Computed values

[SevenNet-l3i5 (machine-learned potential)] NiAg₃ [P6₃/mmc]: V/N = 16.3 Å^3/atom
[DFT-PBEsol] TiC [P-6m2], on the lattice of WC (remark: doubtful: the result may have an error that comes from the set-up or the analysis): elastic stiffness coefficient c11 = -499.4 GPa, elastic stiffness coefficient c12 = 1067 GPa
[DFT-HSE06] B6As5Sb [Pm]: V/N = 14.3 Å^3/atom
[DFT-PBEsol] CoMn [P-3m1]: ΔH_f = 0.10 eV per atom
[DFT (LDA)] Mn3Ga [P63/mmc], at 6 GPa (remark: not the ground state; doubtful): V/N = 10.7 Å^3/atom
[DFT-HSE06] Ti2TaV3C4 [P-3m1], at 16 GPa: computed bandgap energy = 0.00 eV
[rVV10] SnHBr₃ [P6₃]: computed smallest direct gap = 2.510 eV
[r²SCAN+D3(BJ)] VZr₂S₃Se₃ [R3]: V/N = 22.3 Å^3/atom
[DD-PBE0] Ba₄SbTe₂Cl [I4/mmm]: computed smallest direct gap = 1.359 eV
[DFT-HSE06] CuGa₂AsSe₂ [I-4m2]: computed bandgap energy = 0.91 eV
[DFT-r2SCAN] iron(II) molybdate (FeMoO₄) [Cmcm]: V/N = 13.3 Å^3/atom
[DFT-PBEsol] Al₅BNP₃As₂ [Pm] (remark: without LO-TO splitting): highest-frequency Γ mode without LO–TO splitting = 838 cm-1
[DFT-HSE06] ruthenium diselenide (RuSe₂) [P-3m1]: computed bandgap energy = 0.00 eV; vs experiment: RuSe2 (Pa-3): optical gap = 1.0 eV (300 K, direct)
[PET-OMat-S (machine-learned potential)] hexagonal WC [P-6m2], +3% uniaxial strain along [11-20]: strain-induced change in total energy = 16.84 meV atom⁻¹, stress along the uniaxial loading direction (positive for tension) = 15.99 GPa
[DFT (LDA)] C10H6Tl2F4N4 [C2/m]: computed smallest direct gap = 1.620 eV
[r²SCAN+D3(BJ)] C₁₄H₂₀CuF₁₂N₂O₂ [P2/c], at 1.5 gigapascals: max. atomic spin moment m_s = 0.616 Bohr magnetons
[DFT-PBEsol] TiNiCu [Cmcm]: V/N = 12.4 Å^3/atom
[MACE-MPA-0 (machine-learned potential)] AgInSeTe [R3m], (0001) biaxial strain, ε = +2.4%: V/N = 33.0 Å^3/atom
[DFT-r2SCAN] BaBF₅ [Pmn2₁], (001) biaxial strain, ε = +1.5%: electron effective mass = 0.59 m_e
[DFT-HSE06] Cr2TaNbC4 [P2/m]: magnetic moment per atom = 0.66 μB per atom
[MEAM (force field)] fcc rhodium metal, (110) biaxial strain, ε = +1%: V/N = 13.9 Å^3/atom; vs experiment: unstrained Rh (Fm-3m): volume = 13.75 Å³/atom (diffraction)
[DFT-r2SCAN] ordered Sr₀.₅Ca₀.₅Te₂ [P4/nbm], under uniaxial strain of +1.6% in the [110] direction: V/N = 33.8 Å^3/atom
[r²SCAN+D4] C₁₄H₈N₂Se₃ [Pca2₁]: electron effective mass = 2.95 m_e
[PET-MAD-S 1.6 (machine-learned potential)] Zn₅HgSSe₅ [R3]: bulk elastic modulus = 60 GPa
[TM] Mn3Pt [Pm-3m], spins up-up-down (remark: doubtful): energy difference ΔE with respect to the FM-initialised solution = -291.5 meV per Mn atom
[DFT-r2SCAN] Ni₅AuIn₂ [I4/mmm], at the lattice parameters of CoNi₅In₂: magnetic moment per atom = 0.11 μB per atom
[DFT-PBEsol] Ba₂Sr₂Zn [I4/mmm]: V/N = 44.8 Å^3/atom
[PET-OMat-S (machine-learned potential)] HfZrGeSe₆ [P3m1]: lowest zone-centre optic mode frequency (negative when imaginary) = -34.53 cm-1
[DFT (LDA)] C₆H₁₈B₃Cl₆N₃Pb₃ [R3c]: electron effective mass = 0.86 m_e
[r²SCAN+D4] C₄H₄N₆Te₅ [P2₁/c]: electron effective mass = 2.86 m_e
[MACE-MPA-0 (machine-learned potential)] IrCo₄Ni [P3m1]: G_H = 106.5 GPa, E_VRH = 275.7 GPa, elastic stiffness coefficient c11 = 407.8 GPa, elastic stiffness coefficient c12 = 171.3 GPa, elastic stiffness coefficient c13 = 120.3 GPa, elastic stiffness coefficient c33 = 381.9 GPa
[LDA+U] KBiSn₂O₆ [R3]: electron effective mass = 0.86 m_e